PdLuGe [Imm2] by r2SCAN -> ΔE_f -0.99 eV/atom
Ti6Cd13LiCl38 [R-3] by r2SCAN -> mass per unit volume 3.55 g/cm³, energy above the convex hull of competing phases 61 meV/atom, energy of cohesion 3.08 eV/atom, total density of states (TDOS) at E_F 0.13 per eV per atom
ZnPbCs2F6 [Fm-3m] by PBE -> ΔE_f -2.51 eV/atom
monoclinic double perovskite strontium cobalt tungstate by r2SCAN+U -> largest atom-resolved magnetic moment 2.62 μB, magnetization 0.00 T, energy by which FM order is favored over the best competing order -9 meV per magnetic atom [experimental value: ordered moment = 2.35 μB (powder, for Co, 4 K, neutron diffraction)]
Mn2CuNaO6 [Cm] by HSE06 -> bandgap calculated with the HSE06 hybrid functional 2.87 eV
Li3CrI6 [C2/m] by r2SCAN+rVV10 (remark: the magnetic order is undecided) -> largest atom-resolved magnetic moment 3.10 μB, magnetization 0.12 T, energy by which FM order is favored over the best competing order 0.0 meV per magnetic atom
CsGa27Ge25Te26 [P1], no spin by r2SCAN+rVV10 -> volume per atom 30.1 Å³ per atom
VCrNaO4 [Cmc2_1] by r2SCAN+U -> ΔE_f -2.36 eV/atom
Ni2BaSiP3 [P4_2/mmc] by r2SCAN -> mass per unit volume 4.95 g/cm³, energy above the convex hull of competing phases 71 meV/atom, energy of cohesion 4.41 eV/atom, total density of states (TDOS) at E_F 0.30 per eV per atom
NiMgSi [Cmcm], no spin by r2SCAN -> mass per unit volume 4.61 g/cm³, energy of cohesion 4.09 eV/atom, total density of states (TDOS) at E_F 0.194 per eV per atom
NiTiAs [P-62m] by r2SCAN+rVV10 -> ΔE_f -0.83 eV/atom
InVCl3 [P63/mmc] by r2SCAN+U+rVV10 -> computed band gap 2.67 eV
Hf4Nb2O13 [P1] by r2SCAN+rVV10 -> net magnetization 0.00 μB/atom
Cs4Mn3V4O15 [C2/m] by r2SCAN+U -> ΔE_f -2.34 eV/atom
ScNaSe2 [Fd-3m] by r2SCAN -> mass per unit volume 4.13 g/cm³, energy above the convex hull of competing phases 14 meV/atom, energy of cohesion 4.37 eV/atom
Ba2PrTaO6 [C2/m] by r2SCAN -> ΔE_f -3.36 eV/atom
AlMnLu [P4_122] by PBE -> largest atom-resolved magnetic moment 2.26 μB, magnetization 0.00 T, modulus of the electron spin polarization P(E_F) 0.0 %, energy by which FM order is favored over the best competing order -52 meV per magnetic atom
Ag2MoO4 (silver orthomolybdate) [Fddd] by PBE -> volume per atom 18.1 Å³ per atom [experimental value: Ag2MoO4 (Fd-3m): volume = 14.45 Å³/atom (298 K, diffraction)]
PbHgCa2 [Fm-3m] by r2SCAN -> computed band gap 0.13 eV
Ga8CoLu2 [P4/mmm] by r2SCAN -> mass per unit volume 8.61 g/cm³, energy above the convex hull of competing phases -2 meV/atom, energy of cohesion 3.74 eV/atom, total density of states (TDOS) at E_F 0.35 per eV per atom
Pt7Eu2LaB2 [R-3m] by r2SCAN -> volume per atom 17.2 Å³ per atom
KSnF3 (potassium trifluorostannate(II)) [R3c] by PBE0 -> computed smallest direct band-gap energy E_g,dir 6.04 eV, mass per unit volume 3.29 g/cm³, energy above the convex hull of competing phases 30 meV/atom
NiCu4O5 [C2/m] by r2SCAN -> ΔE_f -0.75 eV/atom
Ni2O3 (dinickel trioxide) [R-3] by r2SCANh -> largest atom-resolved magnetic moment 1.61 μB, magnetization 0.00 T, energy by which FM order is favored over the best competing order -6 meV per magnetic atom